Simulation summary

- PtPdSi2 in P21/m: PET-OMat-S (machine-learned potential) average volume per atom 15.2 Å³/atom
- Al2Ga2InAs5 in Cm, #8, -2% uniaxial strain parallel to [010]: GGA-PBE average volume per atom 24.5 Å³/atom
- antiperovskite Fe3MnN, -1% uniaxial strain parallel to [110]: LDA average volume per atom 10.3 Å³/atom
- hcp elemental silver in P63/mmc, #194, ε_biax = -1.5% in the (0001) plane: PET-OMat-S (machine-learned potential) average volume per atom 17.6 Å³/atom; vs experimental value: unstrained Ag (P63/mmc): volume 17.81 Å³/atom (diffraction)
- potassium fluoride (KF) in Fm-3m, #225: optB88-vdW average volume per atom 18.6 Å³/atom; vs experimental value: volume 19.11 Å³/atom (diffraction)
- Cu3GeO4 in Cm, #8, at a pressure of 6 GPa: rev-vdW-DF2 average volume per atom 10.1 Å³/atom
- WC-type niobium mononitride: r²SCAN average volume per atom 10.9 Å³/atom; vs experimental value: volume 10.44 Å³/atom (diffraction)
- TiRuNiAl in P4mm: r²SCAN average volume per atom 13.3 Å³/atom